Computed values

* ZrAlB4 [Pmmm], superlattice period 1 + 1: RPA@r2SCAN ΔEf -0.48 eV/atom
* Sr2Au3Ge [R-3m]: HISS mean atomic volume 22.9 Å³/atom
* Ga2Al2P3Sb [R3m], applied [0001]–[1-100] shear of +6.75%: DFT-HSE06 (remark: without LO-TO splitting) top zone-centre optical mode 451 1/cm
* Ag2Al2STeSe2 [C2]: B1WC calculated minimum vertical band gap 2.217 eV
* YRuP [P-62m]: optB88-vdW calculated electronic band gap 0.00 eV
* SrCr2C2 [I4/mmm]: DFT-r2SCAN (remark: without LO-TO splitting) top zone-centre optical mode 572 1/cm
* Nb3Mo4 [R3m]: DFT-PBEsol mean atomic volume 16.1 Å³/atom
* Zr2AuAg [Pmmm]: DFT-PBEsol mass per unit volume 10.69 g/cm³, mean nearest-neighbor separation 2.949 Å, unit cell dimension a 3.051 Å, b 4.169 Å, unit cell dimension c 5.952 Å, average Ag-site bond length (12 nearest neighbors) 3.000 Å
* GaAlPSb [Pmc21]: DFT (LDA) (remark: doubtful: the gap is so narrow that the bands may be inverted) electron effective mass 0.13 m0
* CuAl2-type FeGe2, -2.4% uniaxial deformation along [001]: DFT-HSE06 calculated electronic band gap 0.00 eV; vs experiment: unstrained FeGe2 (I4/mcm): band gap = 0 eV (metallic, no gap)
* Cs2POF5 [I4mm]: DFT (LDA) ΔEf -2.87 eV/atom
* Pd2FeAu [P4/mmm]: DFT-PBEsol transverse acoustic velocity vT in polycrystalline form 2.140 km/s, ΘD (elastic) 294.0 K